Simulation summary

Calculations on rhombohedral Ag2Sr4KSi2Cl2F (R-3m, #166) with r²SCAN+rVV10 yield a density of 4.04 g cm⁻³, a crystal binding energy relative to isolated atoms of 3.80 eV/atom and a DOS at the Fermi level of 0.09 per eV per atom.

Calculations on tetragonal SnYO2F (P4/nmm, #129) with r²SCAN yield a total magnetic moment per atom of 0.00 μB/atom.

With r²SCAN, we obtain for monoclinic CoLa2NaO6 (P21/c, #14) (remark: the magnetic order is undecided) a total magnetic moment per atom of 0.00 μB/atom.

Calculations on the (0001) surface plane of hexagonal Ga3Tl2Hf10C6 (P-6m2, #187) with r²SCAN yield an E_surf of 0.70 J/m².

Calculations on SrCa2N2 (P-3m1) with r²SCAN yield a density of 3.53 g cm⁻³, an energy above the lowest-energy combination of other phases of 37 meV atom⁻¹ and a crystal binding energy relative to isolated atoms of 3.94 eV/atom.

With r²SCAN, we obtain for the (103) surface of CaIr2Al2 (I4/mmm) an E_surf of 1.38 J/m².

Calculations on tetragonal MnCaC (P4/mmm, #123) with r²SCAN yield a V/N of 17.6 Å^3/atom.

Calculations on KMg2BiSe (Pnma) with HSE06+D3 yield a computed direct band gap of 1.65 eV, a computed SOC-corrected band gap of 1.19 eV, a density of 4.75 g cm⁻³ and an energy above the lowest-energy combination of other phases of 62 meV atom⁻¹.

Calculations on trigonal Th2CsAs3 (P-3m1, #164) with DD-RSH-CAM with spin-orbit coupling yield a computed bandgap energy of 0.99 eV.

Calculations on the (001) surface plane of orthorhombic SnNiLi (Pnma, #62) (without spin polarization) with r²SCAN yield an E_surf of 0.96 J/m².

Calculations on NaLiZnSnS4 (I-4) with r²SCAN+rVV10 yield a V/N of 22.7 Å^3/atom.

With r²SCAN, we obtain for monoclinic ZnTlCsB2O5 (P21/c, #14) a total magnetic moment per atom of 0.00 μB/atom.

Calculations on the (21-31) surface of Ba2Pt3Ag8Cd6 (R-3m) with r²SCAN yield an E_surf of 0.84 J/m².

Calculations on olivine-type Ca2SiSe4 with an estimate of Ce³⁺'s light (PBEsol ΔSCF and a learned potential's force constants, scaled to measurement) yield an estimated Eem (Ce³⁺, 5d→4f) of 2.36 eV.

With r²SCAN+D4, we obtain for monoclinic LiB24N24 (P2/m, #10) a V/N of 8.8 Å^3/atom.

Calculations on MoB6O12 (R-3) with r²SCAN yield a formation energy per atom of -2.37 eV/atom.

Calculations on the (0001) surface plane of trigonal Nb8TaC3P5SBr (P3m1, #156) with r²SCAN+D4 yield an E_surf of 0.23 J/m².

With r²SCAN, we obtain for orthorhombic Zr2ThCTe (Cmcm, #63) a density of 8.57 g cm⁻³, an energy above the lowest-energy combination of other phases of 225 meV atom⁻¹, a crystal binding energy relative to isolated atoms of 6.16 eV/atom and a DOS at the Fermi level of 0.49 per eV per atom.

Calculations on the (001) surface of LiSb(PO4)2 (C2/m) with r²SCAN yield a valence band maximum below the vacuum level of 7.88 eV.

With r²SCAN+rVV10, we obtain for rhombohedral BiHg4K24AsTe10 (R3m, #160) a density of 3.34 g cm⁻³, an energy above the lowest-energy combination of other phases of 16 meV atom⁻¹ and a crystal binding energy relative to isolated atoms of 2.38 eV/atom.

Calculations on the (100) surface plane of orthorhombic In2Cu2Pd3Ni (Fmmm, #69) (without spin polarization) with r²SCAN yield an E_surf of 1.51 J/m².

With the study of adsorption in HSE06+D4 (starting from r²SCAN+rVV10's structures), we obtain for the (100) surface plane of orthorhombic Zn2SbN3 (Imm2, #44) an energy change on sulfur adsorption using the HSE06 hybrid functional with Grimme's D4 dispersion of 0.01 eV.

With r²SCAN+rVV10, we obtain for Li2TbYTe4 (C2/m) a V/N of 28.5 Å^3/atom.

With r²SCAN+U, we obtain for Rb2CoTe3O12 (P-1) a shear modulus of 28 GPa and a Young's modulus of 73 GPa.